Compound, Space group, System, Method, Remark, Result, lab value
Sn2PtSe6, P-31m, -, r²SCAN+rVV10+SOC, -, harmonic average of the effective mass of holes over crystal directions 0.356 mₑ, -
Hf2Ga2Al, Fdd2, -, HSE12s, -, D(E) averaged from about 0.4 eV below to about 0.4 eV above EF 0.400 states/eV per atom, -
Ge3Te4, R-3m, "sheet, 1 layer", DFT (LDA), -, vacuum work function 5.04 eV, -
orthorhombic ordered GaP0.6As0.4, Imm2, -, TASK, -, calculated band-gap energy 2.13 eV, "GaP0.6As0.4 (alloy, F-43m): band gap = 2.1 eV (300 K)"
monoclinic LiVTiSe4, Cm, -, MS-PBEl, -, magnetization M 0.29 Bohr magnetons per atom, -
Ta4AlC3 MAX phase, -, "F(C) (site 2 of 2), dopant: F, 4.17%", optB88-vdW, -, D(E) averaged from about 0.4 eV below to about 0.4 eV above EF 0.318 states/eV per atom, -
orthorhombic SnZrS3, Pnma, "(010) slab, 5.5 Å slab", DFT-PBEsol, -, surface energy γ 0.64 J/m^2, -
orthorhombic ordered Mg1.5Zn1.5PdAu2, Imm2, -, DFT-HSE06, doubtful: the cell and its end members may not have kept one structure, "E_mix (ref. MgPd2Zn and MgAu2Zn, both I4/mmm) 4.983 meV/atom", -